Computed values

Crystal & Space group & System & Method & Remark & Volume per atom [Å³/atom] & experimental value \\
\hline
Ti$_{5}$NbIr$_{6}$ & No. 71 & - & DFT (PBEsol) & - & 14.7 & - \\
PdCu & No. 166 & - & PET-OMat-S (machine-learned potential) & - & 13.7 & PdCu (Pm-3m): volume = 13.34 Å³/atom (diffraction) \\
Fe$_{2}$Ni & No. 164 & (11$\bar{2}$0) biaxial strain, ε = -3% & PET-OMat-S (machine-learned potential) & - & 10.9 & - \\
AgCu$_{2}$BiSe$_{4}$ & No. 121 & - & DFT (PBEsol) & - & 24.2 & - \\
half-Heusler ErNiBi & - & - & r2SCAN meta-GGA & - & 21.9 & - \\
Bi$_{3}$Se$_{3}$O$_{2}$ & No. 139 & - & rev-vdW-DF2 & - & 23.0 & - \\
Ta$_{2}$NbMo$_{5}$ & No. 139 & - & MS-PBEl & - & 16.3 & - \\
Ni$_{2}$SiGe & No. 225 & under 12 GPa & MACE-MPA-0 (machine-learned potential) & - & 11.4 & - \\
SrBaNb$_{2}$O$_{6}$ & No. 123 & - & r2SCAN meta-GGA & - & 13.5 & - \\
Ag$_{5}$Al$_{6}$ & No. 71 & under 3 GPa & r2SCAN meta-GGA & - & 16.4 & - \\
KLuO$_{2}$ & No. 194 & under 10 GPa & PBEsol+D3(BJ) & - & 13.4 & - \\
BaPt$_{2}$Sb$_{2}$ & No. 139 & - & r2SCAN meta-GGA & - & 25.5 & - \\
MgCd$_{7}$S$_{4}$Se$_{4}$ & No. 156 & - & r2SCAN meta-GGA & - & 26.9 & - \\
TaMo$_{2}$ & No. 227 & - & HSE06 hybrid DFT & - & 16.8 & - \\
Co$_{2}$Rh$_{3}$Pt$_{2}$ & No. 12 & - & r2SCAN meta-GGA & - & 13.6 & - \\
ZrAu4 & I4/m & +2% biaxial strain in the (001) plane & r2SCAN meta-GGA & - & 18.2 & - \\
CuIn6Sb2 & P-62m & P-62m order with 42% unlike pairs & PET-OMAD-S (machine-learned potential) & - & 25.2 & - \\
SrGaSiH & No. 156 & - & PBEsol+D3 & - & 17.9 & volume = 19.00 Å³/atom (diffraction) \\
KMgBiI$_{6}$ & No. 149 & (0001) biaxial strain, ε = +1% & DFT (PBEsol) & - & 43.2 & - \\
Fe$_{5}$B$_{2}$Si & No. 140 & - & DFT (PBEsol) & - & 9.4 & - \\
CoTaNbSb$_{3}$ & No. 24 & - & PET-OMat-S (machine-learned potential) & - & 19.8 & - \\
Hf3NbO8 & P-4m2 & -0.75% biaxial strain in the (001) plane & MS2 & - & 10.7 & - \\
Mg$_{4}$CuGa & No. 97 & under 6 GPa & WC & - & 17.3 & - \\
Pd$_{5}$Cu$_{3}$ & No. 123 & - & r2SCAN+D3(BJ)-ATM & - & 13.6 & - \\
MgS & No. 156 & - & r2SCAN+D4 & - & 22.5 & MgS (Fm-3m): volume = 17.61 Å³/atom (diffraction) \\
Pd$_{2}$SbTe$_{3}$ & No. 164 & - & HSE06 hybrid DFT & - & 24.2 & - \\
NbTiMoS$_{6}$ & No. 156 & (0001) biaxial strain, ε = -2% & GFN1-xTB (tight binding) & doubtful: it relaxed to a cell whose proportions differ from the given one's by over 8% & 16.1 & - \\
Sc$_{4}$Pt$_{3}$In & No. 166 & - & OFR2 & - & 18.5 & - \\
Ti$_{2}$Ir$_{2}$Zn & No. 127 & - & r2SCAN meta-GGA & - & 15.8 & - \\
Os$_{3}$O$_{6}$Br$_{5}$Cl & No. 42 & -1% strain applied along the [100] axis & rev-vdW-DF2 & - & 20.6 & - \\
Co$_{4}$Ni$_{4}$N & No. 139 & +1.2% strain applied along the [001] axis & SevenNet-l3i5 (machine-learned potential) & - & 10.4 & - \\
Nb$_{3}$SnC & No. 63 & - & PET-MAD-S 1.6 (machine-learned potential) & - & 16.4 & - \\